First-principles data

compound & space group & theory & remark & result & measured \\
\hline
Cu2BaO2 & Fmmm, no. 69 & DFT-r2SCAN & - & electron effective mass in the lightest direction 0.23 mₑ; electron effective mass in the heaviest direction 1.30 mₑ; electron density-of-states effective mass 0.40 mₑ; vertical energy gap from the conduction band edge to the next band up 0.30 eV; minimum interband spacing to the next-higher band over near-edge electron states 0.23 eV; hole effective mass in the lightest direction 0.31 mₑ & - \\
Mg3Ga4Se6S3 & P-3m1 & r2SCAN+rVV10 & - & electron density-of-states effective mass 0.19 mₑ; electron effective mass in the lightest direction 0.14 mₑ; electron effective mass in the heaviest direction 0.45 mₑ; vertical energy gap from the conduction band edge to the next band up 0.32 eV; hole density-of-states effective mass 3.19 mₑ; hole effective mass in the lightest direction 1.38 mₑ & - \\
NaGeBr3 & R3c & DFT-PBEsol & without LO-TO splitting & highest Γ-point phonon frequency 196 cm-1 & - \\
Na2Ba & P6222 & DFT-r2SCAN & - & volume 49.1 Å^3/atom & Na2Ba (P63/mmc): volume 47.33 Å³/atom (diffraction) \\
danburite (CaSi2B2O8) & - & DFT-r2SCAN & - & enthalpy of formation -2.99 eV per atom & - \\
Hg3B2F7 & R-3m, no. 166 & r2SCAN+rVV10 & - & enthalpy of formation -2.19 eV per atom & - \\
LiBa2CuP2 & Pnma & DFT-r2SCAN & without LO-TO splitting & highest Γ-point phonon frequency 376 cm-1 & - \\
CaSr3 & Pm-3m, no. 221 & DFT-PBEsol & - & magnetic moment 0.00 μB per atom & - \\